Computed values

chalcopyrite copper aluminum diselenide [I-42d], Ir(Al) center, 1 in 10 / PBEsol (remark: doubtful) / cell spin magnetic moment 0.243 μB / largest atomic spin magnetic moment 0.099 μB
rock-salt InAs [Fm-3m], (110) surface, 16.0 Å film / r2SCAN / mean nearest-neighbor separation 2.775 Å / slab thickness between the outermost nuclei 14.13 Å / closest atom–atom distance 2.740 Å
Sr2SbBr [I41/amd], (100) face, 9.7 Å film / PBEsol / E_vac − E_VBM 3.48 eV
Ca4Mg [I4/m], v(Mg)× center, 25-atom cell / SG4 / density of states within about 0.4 eV of the Fermi energy 1.191 states/eV per atom
TiCoNiZn [I-4m2], (100) face, 5.8 Å film / vdW-DF-C09 / E_vac − EF 3.95 eV
C3N [Cmmm], v(C)× center (site 1 of 2), 32-atom cell / rev-vdW-DF2 (remark: doubtful: the moment doesn't fit the electron count, so bands are partly filled on this k-mesh) / cell spin magnetic moment 1.548 μB / largest atomic spin magnetic moment 0.390 μB
La6Co2N [C2/m], (010) face, 7.7 Å film / WC (remark: doubtful: it includes the strain energy of another functional's geometry) / surface energy σ 0.87 J m-2
calcium fluoride (CaF2) [Fm-3m], Pd(Ca) center, 1 in 8 / HSE06 (remark: doubtful) / calculated max. energy gap near EF 3.859 eV [measured: undoped CaF2 (Fm-3m): band gap 12.0 eV (298 K)]
Mn2CoAl [F-43m] / SOGGA11 (remark: doubtful) / largest atomic spin magnetic moment 2.494 μB
SrPd [P21/m] / optB88-vdW / calculated Eg 0.00 eV
BaTeSe2 [C2/c], (001) face, 14.4 Å film / HSE06 / calculated minimum direct band gap 1.256 eV
TaVB4 [P6/mmm], (11-20) face, 6.1 Å film / r2SCAN / mean nearest-neighbor separation 1.936 Å / slab thickness between the outermost nuclei 4.603 Å / closest atom–atom distance 1.722 Å
Ba4Sc3O10 [I4/mmm], v(Sc)× center (site 2 of 2), 34-atom cell / r2SCAN / density of states within about 0.4 eV of the Fermi energy 1.089 states/eV per atom
permingeatite (Cu3SbSe4), Ga(Sb) center, 1 in 4 / r2SCAN+D3(BJ) / density of states within about 0.4 eV of the Fermi energy 0.372 states/eV per atom
Nb5Cr [Cmmm], (010) surface, 20.0 Å film / HSE12s / density of states within about 0.2 eV of the Fermi energy 0.985 states/eV per atom
Ta3NbCo12 [P-6m2], neutral Ta-on-Co antisite (next to 8 Co, 1 Nb and 3 Ta), 48-atom cell, from the pure elements / r2SCAN (remark: doubtful: the cells may be in different spin or electronic states, so their differences needn't come from the stated change) / ΔEf 1.13 eV
Zr2TaSnSe8, Sn(Se)× center (site 7 of 8) in a sheet, 36-atom cell, from the pure elements / PBEsol / ΔEf 0.98 eV
delafossite silver aluminate [R-3m], P(O) center, 1 in 26 / r2SCAN / calculated max. energy gap near EF 0.758 eV / calculated occupied-unoccupied gap 0.000 eV [measured: undoped AgAlO2 (3-layer polytype, R-3m): band gap 3.2 eV (powder, diffuse reflectance)]
TiCu3Al2 [P63/mmc], v(Ti)× center, 48-atom cell, from the pure elements / MACE-MPA-0 (machine-learned potential) / ΔEf 2.04 eV
Ca4PdIn [C2/c], (110) face, 14.5 Å film / HSE06 / density of states within about 0.2 eV of the Fermi energy 0.497 states/eV per atom
Ti6C5 [C2/m], (110) face, 8.7 Å film / PBEsol / surface energy σ 2.98 J m-2
MnIr5 [Cmmm], (010) surface, 5.7 Å film / r2SCAN (remark: doubtful: it includes the strain energy of another functional's geometry) / surface energy σ 2.89 J m-2
LaIrSiN [P4/nmm], Bi substituting for Ir, 1 in 8 / vdW-DF-cx / density of states within about 0.4 eV of the Fermi energy 0.363 states/eV per atom
MoNi4 [I4/m] / WC / calculated Eg 0.00 eV [measured: band gap 0 eV (metallic, no gap)]